{"compound": "KH2OBrCl2", "space_group": "Pc, monoclinic", "method": "MACE-MPA-0 (machine-learned potential)", "remark": "doubtful", "highest zone-center phonon frequency of the computed cell [1/cm]": 3442}
{"compound": "TiTaCo2Si2", "space_group": "Pmn21, orthorhombic", "system": "(1 0 0) facet, slab thickness = 7.3 Å", "method": "DFT (PBEsol)", "surface energy [J m-2]": 3.18}
{"compound": "Cu", "space_group": "Fm-3m", "system": "(110) surface, 11.3 Å film", "experiment": "work function = 4.48 eV (single crystal, (110) face, photoelectric yield)", "method": "r2SCAN meta-GGA", "electron work function [eV]": 4.38}
{"compound": "W2S3Se", "space_group": "P3m1", "system": "Te substituting for S (site 3 of 3), 1 in 12", "method": "GLLB-SC", "calculated largest energy gap near the Fermi level [eV]": 1.129, "calculated HOMO-LUMO energy gap ΔE_HL [eV]": 1.129}
{"compound": "MoSeTe", "space_group": "P-3m1", "system": "sheet, 3 layers", "method": "r2SCAN meta-GGA", "remark": "doubtful", "E_vac − E_VBM [eV]": 5.14}
{"compound": "CoNi2Al3", "space_group": "P-3m1, trigonal", "system": "(10-10) facet, slab thickness = 10.5 Å", "method": "DFT (PBEsol)", "electron work function [eV]": 4.48}
{"compound": "W3MoSi8", "space_group": "P2/m, monoclinic", "system": "In-for-Si substitution (InSi) (site 1 of 4), In doping level: 6.25%", "method": "DFT (PBEsol)", "unit cell dimension a [Å]": 4.571, "length of lattice vector b [Å]": 4.551, "length of lattice vector c [Å]": 7.901, "doped-site bond distance d_avg, averaged over the 10 nearest neighbours [Å]": 2.702, "change in cell volume per atom [%]": 2.689}
{"compound": "rutile hafnium(IV) oxide", "system": "(0 0 1) facet, slab thickness = 8.0 Å", "experiment": "HfO2 (phase not stated): electron affinity = 2.7 eV", "method": "HSE06@PBE", "electron affinity [eV]": 1.61}